Calculated properties

NbP (space group P-6m2), (11-20) surface, 6.6 Å film by MS2 (remark: doubtful: it includes the strain energy of another functional's geometry) -> surface energy per unit area 2.54 J/m2
LaSeBr (space group Pnma), S substituting for Br, 25% S by DFT-PBE -> lattice parameter along the a axis 7.985 Å, lattice constant b 4.478 Å, c-axis lattice parameter 9.521 Å, ΔV_atom/V_atom 0.062 %
GaAl3N4 (space group P-43m) by HSE03 -> calculated band gap 4.40 eV; vs experiment: Al0.75Ga0.25N (alloy, wurtzite, P63mc): band gap = 5.25 eV (film, 300 K, deep-UV photoluminescence)
trigonal PbAl2CaSi (space group P3m1, No. 156), (11-20)-oriented surface, film 8.7 angstroms in thickness by DFT-PBE -> ionization energy 3.70 eV
ordered AlSe0.5S0.5, V_Se⁰ center in a sheet, supercell size: 36 atoms by DFT-PBE (remark: doubtful) -> ionization energy 5.64 eV
AlNaSi, slab cut parallel to the (100) plane, with a thickness of about 8 Å by DFT (LDA) -> ionization energy 3.50 eV
rhombohedral AsSbSTe2 (space group R3m, No. 160) by PBE+D3(BJ) -> V/N 26.5 A^3/atom
monoclinic InScY2N4 (space group Cm, No. 8), Ba_Y center (site 2 of 2), 25% Ba doping by DFT-PBE -> net spin magnetisation per cell 1 μB, maximum atom-resolved spin moment 0.126 μB
BaCu2S2 (space group I4/mmm), (100) surface, 7.7 Å film by rev-vdW-DF2 -> electron affinity 3.50 eV
rhombohedral TiGePTe2 (space group R3m, No. 160) by DFT (LDA) -> near-Fermi-level density of states (DOS, window half-width ≈ 0.2 eV) 0.436 states/eV per atom
KO3Br (space group R3m), (11-20) surface, 15.1 Å film by DFT-PBEsol (remark: doubtful: it includes the strain energy of another functional's geometry) -> surface energy per unit area 0.21 J/m2
low cristobalite (silica), (001)-oriented surface, film 7.0 angstroms in thickness by PBE+D3(BJ) (remark: doubtful: it includes the strain energy of another functional's geometry) -> surface energy per unit area 2.06 J/m2; vs experiment: SiO2 (amorphous): mean surface energy = 0.26 J/m² (siloxane (Si-O-Si) surface)
hexagonal perovskite cesium magnesium chloride, (11-20)-oriented surface, film 14.9 angstroms in thickness by DFT-PBEsol (remark: doubtful: it includes the strain energy of another functional's geometry) -> surface energy per unit area 0.18 J/m2
hexagonal MoNbS4 (space group P-6m2, No. 187), S_Nb⁰ center, (0001)-oriented, in-plane biaxial strain of +3%, supercell size 24 atoms by rVV10 -> average outward breathing displacement of the defect's nearest neighbours 0.062 Å, maximum atomic displacement in the host lattice 0.143 Å
L10 CuNi, Pt_Cu center, substitution level 1/16 by LAK (remark: doubtful) -> near-Fermi-level density of states (DOS, window half-width ≈ 0.4 eV) 0.780 states/eV per atom, degree of spin polarisation around EF -61.52 %
monoclinic MnKS2 (space group C2/c, No. 15), (001)-oriented surface, film 9.7 angstroms in thickness by PET-OMat-S (machine-learned potential) -> surface energy per unit area 0.52 J/m2